Simulation summary

Crystal; Symmetry; Case; observed; Functional; Remark; Theoretical E_gap [eV]
monoclinic Cd5ZnSeS3Te2; Cm; -2% (010) biaxial strain; -; r2SCAN+D4; -; 1.14
monoclinic Cd3Zn2STe4; Cm; (010) biaxial strain, ε∥ = -3.6%, ε⊥ = 0; -; DFT-LDA; -; 0.78
tetragonal AgBiOSe; P4/nmm; -; band gap 0.96 eV (powder, optical characterization); HSE06+D3(BJ); -; 1.11
orthorhombic In3AlNSb3; Amm2; [010]–[001] shear strain: +4.5%; -; HISS; -; 0.00
rhombohedral RuCuBi2O6; R3; under 2 GPa pressure; -; HSE06 hybrid DFT; "not the ground state; doubtful"; 1.00
orthorhombic BaNiGe; Pnma; -; -; GAM; -; 0.00
rhombohedral BaTiF6; R-3m; uniaxial [11-20] strain of -1.2%; -; GW (G0W0@r2SCAN); -; 8.50
C6N4; P21/c; -; -; HSEsol; -; 3.01